Computed values

MACE-MPA-0 (machine-learned potential) gives Ba$_{3}$TaTi$_{2}$O$_{9}$ [P4/mmm] (+2% biaxial strain in the (001) plane) a volume per atom of 14.0 Å3/atom. optB88-vdW predicts that ZrSSe [P3m1] has a lowest optical phonon frequency at Γ (imaginary shown as negative) of 112.7 cm^-1. r2SCAN predicts that InAlNSb [P3m1] (+4.5% shear strain between [11-20] and [1-100]) has a D(E) averaged from about 0.2 eV below to about 0.2 eV above E$_{F}$ of 0.197 states/eV per atom. HSE03 predicts that InTe [C2/m] (remark: doubtful: the step to a band edge, which was taken from another method's bands, may not hold here) has a calculated E$_{g}$^dir of 0.570 eV. In the lab, InTe (tetragonal TlSe-type, I4/mcm) shows a band gap of 0.4 eV (77 K, scanning tunnelling spectroscopy). r2SCAN+SOC gives Ga5In3N8 [P3m1] a calculated VBM–CBM gap of 0.74 eV. PBEsol predicts that ScGe$_{2}$SbSe$_{5}$ [P3m1] (remark: doubtful: it includes the strain energy of another functional's geometry) has a ΔE$_{f}$ of -0.64 eV/atom. HSE06@PBE predicts that ordered Cd$_{0.5}$Zn$_{0.5}$O [Pmn2$_{1}$] has a calculated VBM–CBM gap of 1.46 eV. HSE06@PBE predicts that CaHf2O5 [Cmcm] (+1.5% biaxial strain in the (001) plane) has a calculated VBM–CBM gap of 6.33 eV. LDA gives MoReSe$_{4}$ [P$\bar{6}$m2] a D(E) averaged from about 0.2 eV below to about 0.2 eV above E$_{F}$ of 0.612 states/eV per atom. rVV10 predicts that VNbS$_{4}$ [P$\bar{6}$m2] has a D(E) averaged from about 0.2 eV below to about 0.2 eV above E$_{F}$ of 0.591 states/eV per atom and a highest spin moment of any atom of 0.813 μB. r2SCAN predicts that wurtzite ZnO (-1% uniaxial strain along [0001]) has a calculated VBM–CBM gap of 1.18 eV. Measurements on unstrained ZnO (wurtzite, P63mc) find a band gap of 3.37 eV. PBE gives ordered Sn$_{0.25}$Ge$_{0.5}$Si$_{0.25}$O$_{2}$ [Pmmm] a ΔE$_{f}$ of -1.77 eV/atom. r2SCAN predicts that CdMnSe$_{2}$ [Pm] (+1% biaxial strain in the (100) plane) has a total magnetic moment per atom of 0.00 μB per atom. HSEsol predicts that ScGeBi$_{3}$Se$_{7}$ [P3m1] (+5.4% shear strain between [0001] and [11-20]) has a calculated VBM–CBM gap of 1.03 eV. PBEsol predicts that ordered Si$_{0.5}$Ge$_{0.5}$ [P2$_{1}$/m] (+2% biaxial strain in the (001) plane) (remark: without LO-TO splitting) has a highest Γ-point phonon frequency of 472 cm^-1. As measured, Si0.5Ge0.5 (diamond-type random alloy, Fd-3m) has a highest zone-centre phonon of 490 cm⁻¹ (film, 300 K, Raman scattering). PBEsol gives ordered Ta$_{1.5}$Nb$_{0.5}$VN$_{3}$ [P321] (+0.8% biaxial strain in the (0001) plane) an a-axis lattice constant of 5.142 angstrom, a lattice parameter c of 5.594 angstrom, a density of 10.65 g/cm3, an average distance from each atom to its closest neighbor of 2.056 angstrom, a distance from vanadium to the closest atom in its first coordination shell of 2.104 angstrom and a largest V–ligand distance in the first coordination shell of 2.115 angstrom.